First-principles data

1. Pt₂Ga₃, thin film exposing the (0001) face, approximately 10 Å thick, with In on the outermost Ga sites: RPBE computed band-gap energy 0.00 eV
2. wurtzite AlN(112̄0) slab, t_film = 6.3 Å: r2SCAN+D4 computed band-gap energy 3.38 eV; vs lab value: bulk AlN (wurtzite, P63mc): band gap 6.2 eV (298 K)
3. trigonal HfSSe [P3m1, #156], two-dimensional crystal, 1 layer thick: r2SCAN+rVV10 computed band-gap energy 1.05 eV
4. Sc2In3AlN6 [C2/m], (010) surface, 9.6 Å film: HSE06 computed band-gap energy 1.25 eV
5. alpha-Mg3Bi2 [P-3m1]: HSE06 (remark: doubtful: the step to a band edge, which was taken from another method's bands, may not hold here) computed band-gap energy 0.00 eV; vs lab value: Mg3Bi2 (amorphous): optical gap 0.15 eV (film, possibly lowered by composition fluctuations, optical measurements)
6. monoclinic In₂AlGaS₂Te₂ [C2, #5]: rVV10 computed band-gap energy 0.45 eV
7. zinc blende ZnSe(110) slab [F4̄3m, #216], t_film = 8.1 Å: PBE computed band-gap energy 1.85 eV; vs lab value: bulk ZnSe (F-43m): band gap 2.69 eV (direct)
8. orthorhombic Al₄P₂AsSb [Pmm2, #25]: PBE0 computed band-gap energy 1.89 eV
9. chalcopyrite CuGaSe₂(110) slab, t_film = 4.0 Å: HSE06 computed band-gap energy 2.79 eV; vs lab value: bulk CuGaSe2 (I-42d): band gap 1.68 eV (bulk)
10. MgSiO₃ ilmenite(0001) slab, t_film = 18.3 Å: PBEsol computed band-gap energy 4.22 eV; vs lab value: bulk MgSiO3 (enstatite, Pbca): band gap 8.8 eV (300 K, normal-incidence specular reflectance)
11. orthorhombic ordered Ge₀.₅Si₀.₅O₂(100) slab [Pmn2₁, #31], t_film = 4.2 Å: HSE06@PBE computed band-gap energy 2.07 eV
12. monoclinic ordered Sn₀.₅Ge₀.₅Te(010) slab [Cm, #8], t_film = 4.3 Å: rev-vdW-DF2 computed band-gap energy 0.51 eV
13. cubic AuIn₂ [Fm3̄m, #225]: PBE computed band-gap energy 0.00 eV; vs lab value: band gap 0 eV (a metal, no gap)
14. AlBAs₂, thin film exposing the (112̄0) face, approximately 9 Å thick, {110} in cubic notation: PBE computed band-gap energy 0.43 eV
15. AlGa3P4 [P-43m]: PBE0 computed band-gap energy 3.00 eV
16. NiAs-type SnCu(112̄0) slab [P6₃/mmc, #194], t_film = 8.2 Å: PBEsol computed band-gap energy 0.00 eV
17. metacinnabar (HgS), (110) face, t_film = 8.3 Å: r2SCAN+rVV10 computed band-gap energy 0.98 eV; vs lab value: HgS (F-43m): optical gap 0.54 eV (film, absorption edge from transmission and reflection)
18. SbVN2Cl2 [R3m], sheet, 1 layer: PBE+D3(BJ) computed band-gap energy 0.00 eV
19. monoclinic ordered Si₁.₅Ge₀.₅C [Pm, #6]: GFN1-xTB (tight binding) computed band-gap energy 0.00 eV
20. zinc blende GaBi [F4̄3m, #216]: PBE+D3(BJ) computed band-gap energy 0.00 eV
21. monoclinic PbCrO₄(001) slab, t_film = 3.5 Å: AM05 (remark: doubtful) computed band-gap energy 2.50 eV; vs lab value: bulk PbCrO4 (P21/c): band gap 2.3 eV
22. Si-I: revTPSS computed band-gap energy 0.55 eV; vs lab value: band gap 1.11 eV (cubic)
23. orthorhombic SnSSe(110) slab [Imma, #74], t_film = 10.6 Å: HSE06@PBE computed band-gap energy 1.36 eV; vs lab value: SnSSe (alloy, P-3m1): band gap 1.59 eV (nanostructure, diffuse reflectance)
24. BSb [F-43m]: PBE computed band-gap energy 0.76 eV